According to LAK, Hf2CSb (R-3m, no. 166) (with the lattice vectors of Ti2CSb) has an average DOS within approximately ±0.2 eV of the Fermi level of 0.457 states/eV per atom and a ⟨vF⟩ of 5.895 10⁵ m/s. At the SevenNet-l3i5 (machine-learned potential) level, ZrAuZn4 (P6/mmm) shows an atomic volume of 16 A^3/atom. At the r2SCAN+D4 level, GaAlBaB2O7 (R3, no. 146) (+2.4% [11-20] uniaxial strain) shows a wavenumber of the lowest-lying optical phonon at the Brillouin zone centre (negative if imaginary) of 47.89 cm⁻¹, a ⟨ε∞⟩ of 2.507 and a static refractive index n(0) averaged over directions of 1.583. At the r2SCAN+D3(BJ) level, Y3Lu3WO12 (R3) shows a ⟨ε∞⟩ of 4.305, a static refractive index n(0) averaged over directions of 2.075 and an optical birefringence (extraordinary minus ordinary) of -0.049. At the OFR2 level, Cu3AsS4 (P-43m, no. 215) (uniaxial ε_[110] = +2%, ε⊥ = 0) shows an average DOS within approximately ±0.2 eV of the Fermi level of 0.349 states/eV per atom, a strain energy Es of 2.512 meV per atom and a uniaxial stress σ (positive in tension) of 2.317 GPa. At the DFT-PBEsol level, SrBaS2O6 (R-3, no. 148) (remark: doubtful: two programs disagree under PBEsol) shows an electron effective mass of 1.64 m₀. At the DFT (r2SCAN) level, TaNO (I41md) (-0.75% biaxial strain in the (001) plane) shows an atomic volume of 13 A^3/atom. When unstrained TaNO (P21/c) is measured, the volume is 10.66 Å³/atom (diffraction). According to DFT (LDA), AsSeCl (P3m1, no. 156) (ε_biax = +3% in the (0001) plane) has a strain energy Es of 12.64 meV per atom and a mean in-plane stress (negative in compression) of 2.928 GPa. At the AM05 level, SrLiAs (P63/mmc, no. 194) shows a computed energy gap of 1.2 eV. At the hybrid DFT (HSE06) level, L12 TiAl3 (Pm-3m) shows a computed energy gap of 0.0 eV. In the lab, TiAl3 (phase not stated) shows a band gap of 0 eV (metallic, no gap). At the DFT-PBEsol level, Mg2Zn3CdO6 (P1) shows an atomic volume of 12 A^3/atom. At the BLYP level, Ca2RbCsSb2 (P4mm, no. 99) shows a low-frequency dielectric constant of 13. At the hybrid DFT (HSE06) level, V3As (Pm-3n, no. 223) (with the lattice vectors of V3P) (remark: doubtful: the average over energy may be far from the value at the Fermi level itself, and can even change the other way) shows an average DOS within approximately ±0.2 eV of the Fermi level of 0.244 states/eV per atom. According to DFT (r2SCAN), purple plague (AuAl2) (Fm-3m) (+2.4% biaxial strain in the (001) plane) (remark: without LO-TO splitting) has an ω_max(Γ) of 285 cm⁻¹. At the PET-OMAD-S (machine-learned potential) level, NiZr3O (Cmcm, no. 63) shows an atomic volume of 16 A^3/atom. According to revTPSS, L10 IrV has an average DOS within approximately ±0.2 eV of the Fermi level of 1.059 states/eV per atom and a ⟨vF⟩ of 4.548 10⁵ m/s. At the DFT-PBEsol level, Pt2Ti2GeSi (R3m, no. 160) (ε_biax = -2% in the (0001) plane) (remark: doubtful) shows a ⟨ε∞⟩ of 18.42 and a static refractive index n(0) averaged over directions of 4.292. At the PET-OMat-S (machine-learned potential) level, Al3AuPd2 (P4/mmm, no. 123) shows a bulk modulus B of 139 GPa. According to DFT (r2SCAN), Sr3AsIBr2 (P4/mmm, no. 123) (remark: without LO-TO splitting) has an ω_max(Γ) of 157 cm⁻¹. At the DFT (LDA) level, ZrTi3S8 (R-3m) shows an atomic volume of 19 A^3/atom. According to hybrid DFT (HSE06), GaGd3C (Pm-3m, no. 221) has an average DOS within approximately ±0.2 eV of the Fermi level of 0.268 states/eV per atom, a spin polarization near the Fermi level of -26.84 % and a maximum local spin moment of 7.023 Bohr magnetons. According to DFT-PBEsol, Ge3P4 (P-43m) (on the lattice of Si3P4) has a computed energy gap of 0.0 eV. At the MS0 level, Si2CN4 (Aea2, no. 41) shows an atomic volume of 13 A^3/atom. At the hybrid DFT (HSE06) level, HgZn3S4 (Cm) (at 1.5 GPa) shows a wavenumber of the lowest-lying optical phonon at the Brillouin zone centre (negative if imaginary) of 35.08 cm⁻¹. At the HISS level, MgIn2GeN4 (I-42m) shows an electron effective mass of 0.21 m₀. According to DFT-PBEsol, PdMoNb (P4/nmm, no. 129) (ε_biax = +2% in the (001) plane) (remark: without LO-TO splitting) has an ω_max(Γ) of 255 cm⁻¹. According to DFT-PBEsol, Fe3Rh2 (I4/mmm, no. 139) has a ΔHf of 0.0 eV atom⁻¹. According to hybrid DFT (HSE06), Zn2GeO4 (I-42d) (on the lattice of Zn2SiO4) has a computed direct band gap of 4.144 eV. When unstrained Zn2GeO4 (R-3) is measured, the band gap is 4.4 eV (powder, diffuse reflectance). At the MACE-MPA-0 (machine-learned potential) level, VLi3S3Se (R3m, no. 160) shows a ΔHf of -1.1 eV atom⁻¹. According to DSH, MgSnO3 (R-3c) has a computed energy gap of 5.2 eV. In experiments on MgSnO3 (phase not stated), the optical gap is 3.38 eV (film, direct allowed, spray-deposited from 1:1 Mg:Sn solution, annealed at 500 C, Tauc plot). At the DFT (r2SCAN) level, RhLiSSe (R3m, no. 160) shows an atomic volume of 18 A^3/atom. At the HSE06+D3(BJ) level, Hf3SSe5 (P3m1, no. 156) shows a computed energy gap of 1.1 eV.